Simulation summary

When ErIrGe [Pnma] is calculated with r²SCAN, the bulk elastic modulus is 152 GPa.
When YZn11Ge [C2/m] is calculated with r²SCAN, the bulk elastic modulus is 87 GPa.
We ran r²SCAN on NbPd2Au [Pmmn] and found that its bulk elastic modulus is 207 GPa.
When CaRu(PO4)2 [C2/m] is calculated with r²SCAN, the bulk elastic modulus is 84 GPa.
We ran r²SCAN on SrCaYRuO6 [Pc] and found that its bulk elastic modulus is 150 GPa.
When C6H4CrErNO6 [P212121] is calculated with r2SCAN+rVV10, the bulk elastic modulus is 50 GPa.
When Nb3Mo [Fm-3m] is calculated with r²SCAN, the bulk elastic modulus is 197 GPa. Measurements on Nb0.75Mo0.25 (alloy, Im-3m) find a bulk modulus of 188.8 GPa (298 K, ultrasonic pulse superposition).
We ran r2SCAN+U on TiVO3 [R3c] and found that its bulk elastic modulus is 195 GPa.